Computed values

compound; space group; case; functional; calculated bandgap [eV]; experimental value
silver sulfide (Ag2S); Cmcm; (010) surface plane, film 3.5 angstroms in thickness; HSE06@PBE; 3.40; bulk Ag2S (low-temperature monoclinic, P21/c): band gap = 1.0 eV (298 K)
InGa2P3; P6_3mc; (10-10) surface plane, film 10.2 angstroms in thickness; HSE06@PBE; 1.83; -
ordered Ge0.5Si0.5O2; I4_1md; (110) surface plane, film 6.5 angstroms in thickness; DFT (PBEsol); 3.03; -
CdZnO2; P3m1; (11-20) surface, 13.5 Å film; r2SCAN meta-GGA; 0.86; -
α-cristobalite GeO2; P41212; (001) surface, 7.2 Å film; HSE06@PBE; 4.08; bulk GeO2 (amorphous): optical gap = 5.63 eV
ordered GaTe0.5S0.5; -; atomically thin sheet; HSE06@PBE; 1.52; -
ordered Si0.125Ge0.875; P-43m; -; HSE06 hybrid DFT; 0.86; -
strontium plumbate (SrPbO3); Imma; -; HSE06@PBE; 1.01; SrPbO3 (Pnma): band gap = 1.76 eV (optical)